Calculated properties

trigonal ZnMgO2 [P3m1], -2.4% biaxial strain in the (0001) plane by GLLB-SC → computed minimum direct energy gap 3.176 eV [experiment: ZnMgO2 (alloy, P63mc): band gap = 4.5 eV (film)]
tetragonal Ge3In2O6 [I4/mmm] by HSE06 → computed minimum direct energy gap 1.760 eV
cuprite (Cu2O), at 6 GPa by TPSS → computed minimum direct energy gap 0.633 eV [experiment: Cu2O (Pn-3m) at ambient pressure: band gap = 2.2 eV (0 K)]
hexagonal Na2GeSnO4 [P-6m2] by r2SCAN (remark: doubtful: the gap is so narrow that the bands may be crossed or inverted) → computed minimum direct energy gap 1.626 eV